Simulation summary

Ti2Nb2N3 (space group C2/m)
functional: GGA-PBEsol
remark: without LO-TO splitting
highest Γ-point phonon frequency: 620 cm^-1

hexagonal C1 Cu1 N1 S1 (space group P63mc), sheared by +5.4% between the [0001] and [1-100] axes
functional: r²SCAN
remark: without LO-TO splitting
highest Γ-point phonon frequency: 2205 cm^-1
experiment: unstrained C1 Cu1 N1 S1 (3-layer polytype, R3m): highest zone-centre phonon 2173 cm⁻¹ (powder, Raman)

tetragonal Al1 As1 In2 P2 (space group I-4m2)
functional: PET-OMAD-S+D3(BJ) (machine-learned potential)
minimum optical phonon frequency ω_min at the Γ point (imaginary modes negative): 51.37 cm^-1
lattice thermal conductivity at 300 K, averaged over x, y and z: 16.24 W m-1 K-1
lattice thermal conductivity perpendicular to the c axis at 300 K: 18.78 W m-1 K-1
Tr(κL)/3 at 300 K with zero isotopic mass variance: 16.26 W m-1 K-1

tetragonal Ag2 Cu1 Ta1 Te4 (space group P-42m), pressure: 3 GPa
functional: GGA-PBEsol
static εr: 10

Ir7Ga (space group Fm-3m)
functional: PET-OMat-S (machine-learned potential)
polycrystalline shear modulus in the Voigt-Reuss-Hill approximation: 164.1 GPa
Young's modulus E in the Hill approximation: 418.2 GPa
elastic stiffness coefficient c11: 463.9 GPa
elastic stiffness coefficient c12: 231.9 GPa
elastic stiffness coefficient c44: 207.0 GPa
Hill-averaged Poisson ratio: 0.275

anti-K2NiF4-type Ca4Bi2O
functional: GGA-PBEsol
compression modulus: 49 GPa

tetragonal Ca1 La1 Lu1 Zn1 (space group I4/mmm)
functional: GGA-PBEsol
mass per unit volume: 5.952 g/cc
average nearest-neighbor distance ⟨dNN⟩: 3.188 Å
lattice parameter a: 5.136 Å
lattice constant c: 17.74 Å
⟨dNN⟩ (Lu site, 5-fold coordination): 3.067 Å

cubic Cu1 Sn2 (space group Fm-3m), with the lattice vectors of PdSn2
functional: r²SCAN
unscreened plasma energy averaged over polarisation directions: 8.804 eV
mean ρ0 × λ over crystal directions: 8.477 10⁻¹⁶ Ω m²

monoclinic Pb2 S1 Se2 Sn2 Te1 (space group Cm), +1.6% uniaxial strain parallel to [010]
functional: HSE06
remark: without LO-TO splitting
highest Γ-point phonon frequency: 179 cm^-1

Li5NBr2 (space group Immm)
functional: HSE06
minimum optical phonon frequency ω_min at the Γ point (imaginary modes negative): 79.01 cm^-1

tetragonal Al1 B2 N3 (space group I-4m2), pressure: 1.5 GPa
functional: HSE06
calculated band gap: 4.6 eV

trigonal Cd4 Mg2 S3 Se3 (space group P3m1), +1% (0001) biaxial strain
functional: r²SCAN
strain energy Es: 1.428 meV atom⁻¹
avg. in-plane stress (+ = tension): 0.863 GPa

ilmenite-type ZnSnO3 (space group R-3), +3.6% uniaxial strain along [0001], other dimensions held
functional: HISS
calculated band gap: 4.5 eV
experiment: unstrained ZnSnO3 (R-3): optical gap 3.7 eV (at an unstated temperature, by optical absorption)

orthorhombic MgSiN2 (space group Pna21), +0.8% biaxial strain in the (001) plane
functional: M06-SX
calculated band gap: 5.8 eV
experiment: unstrained MgSiN2 (wurtzite-type superstructure, orthorhombic, Pna21): band gap 5.6 eV (powder, X-ray absorption and emission spectroscopy)

orthorhombic Ag2 Se1 Sn1 Te2 (space group Cmc21)
functional: HISS
calculated band gap: 1.0 eV

orthorhombic S3 Se1 Te1 Zn5 (space group Imm2)
functional: PET-OMAD-S (machine-learned potential)
compression modulus: 66 GPa

tetragonal Ge2 Ir1 La1 Si1 (space group I4mm)
functional: r²SCAN
ΔEf: -0.8 eV per atom

cubic Fe1 Ni3 S4 (space group P-43m)
functional: optB88-vdW
total magnetic moment per atom: 0.1 μB per atom

trigonal B2 Ga1 P2 Sb1 (space group P3m1)
functional: r²SCAN
ΔEf: 0.0 eV per atom

AlLa2Y (space group P4mm)
functional: rMS-RPBEl
DOS within ~0.2 eV of EF: 1.081 states/eV per atom
Fermi-surface average of vF: 2.869 10⁵ m/s

Ni6Te3Se (space group R3)
functional: r²SCAN
minimum optical phonon frequency ω_min at the Γ point (imaginary modes negative): 105.4 cm^-1

orthorhombic Cd1 Se1 (space group Cmc21)
functional: LDA
volume per atom: 27 A^3/atom
experiment: Cd1 Se1 (P63mc): volume 28.05 Å³/atom (diffraction)

trigonal ordered Hf0.5Ti0.5S2 (space group P-3m1)
functional: rVV10
volume per atom: 21 A^3/atom

Nb2AlC MAX phase (space group P63/mmc)
functional: HSE06
ΔEf: -0.7 eV per atom

trigonal Ir1 K1 S2 (space group P-3m1)
functional: RPA@r2SCAN
ΔEf: -0.9 eV per atom

hexagonal Mn3 Pt1 (space group P63/mmc), with the lattice vectors of Mn3Pb
functional: rev-vdW-DF2
total magnetic moment per atom: 3.1 μB per atom

In4S2Te3Se (space group P1), -2% biaxial strain in the (010) plane
functional: GLLB-SC
calculated minimum direct band gap: 1.885 eV

hexagonal Hg1 Sn1 Sr1 (space group P63mc)
functional: r2SCAN+rVV10+SOC
ΔEf: -0.7 eV per atom

CoHgC4N4Se3S (space group P1), on the lattice of CdHgC4N4Se3S
functional: GGA-PBEsol
remark: without LO-TO splitting
highest Γ-point phonon frequency: 2111 cm^-1

monoclinic Mg1 Pb2 S3 Sn1 Te1 (space group Pm)
functional: r2SCAN+rVV10
ΔE_mix vs. P2/m MgPb2SnTe4 and P2/m MgPb2SnS4: 24.34 meV atom⁻¹

trigonal O9 Sr3 Ti2 Zr1 (space group P-3m1)
functional: GGA-PBEsol
volume per atom: 13 A^3/atom

tetragonal Ga2 N4 Si1 Sr1 (space group I-42m)
functional: r²SCAN
average electron effective mass: 0.21 m_0